Computed values

r2SCAN+rVV10 gives B3Hf8Te6 in No. 166 a formation energy of -0.85 eV per atom. r²SCAN predicts that CaFeSi in P4/nmm has a bulk modulus of 63 GPa. PBE+U gives Co3Cs3FeO8 in No. 81 a magnetic moment of 0.13 μB per atom. r2SCAN+U predicts that CsF6NiY in No. 216 has a magnetic moment of 0.00 μB per atom. r2SCAN, Reuss's bound at 300 K predicts that Ba3Lu4O9 in No. 146 has a Reuss bulk modulus at 300 K by r2SCAN of 115.2 GPa. r²SCAN gives H5RhSr2 in No. 107 a density of 4.27 g/cm³, an energy above competing phases of -15 meV/atom and a cohesive energy of 3.26 eV/atom. Measurements on H5RhSr2 (fluorite-type metal lattice, Fm-3m) find a density of 4.2 g/cm³. r²SCAN predicts that CaMg4O5 in R-3m has a magnetic moment of 0.00 μB per atom. derived from G0W0 with the Bethe-Salpeter equation (from r2SCAN) gives Y(BH4)Br2 in I222 a calculated mismatch between the optical gap and 4.4 eV of 0.38 eV. r²SCAN predicts that FeLu6Sb2 in No. 189 has a density of 9.94 g/cm³, an energy above competing phases of -20 meV/atom, a cohesive energy of 4.55 eV/atom and a states at Fermi level of 0.56 per eV per atom. r²SCAN predicts that Co2EuP2 in No. 139 has a volume of 15.5 Å³ per atom. PBE predicts that Ca3Ir3La2O12 in No. 189 has a largest atomic moment of 0.42 μB, a magnetisation of 0.03 T, a size of the spin polarisation at Fermi level of 4 % and a lead of parallel spins over the best other order of -2.2 meV per magnetic atom. r²SCAN gives Fe3Sn in No. 221 a volume of 14.0 Å³ per atom. In the lab, Fe3Sn (P63/mmc) shows a volume of 13.98 Å³/atom (diffraction). HSE06 predicts that Re3S3Sb in No. 148 has a calculated band gap of 1.15 eV. PBE predicts that B2PRe2 in No. 194 has a calculated band gap of 0.00 eV. r²SCAN predicts that AgGdH6Ir in No. 216 has a volume of 9.7 Å³ per atom. LDA against the same mixture predicts that amakinite (ferrous hydroxide) (compare: mixture) has an energy in LDA above the mixture of its competing phases of 216 meV per atom.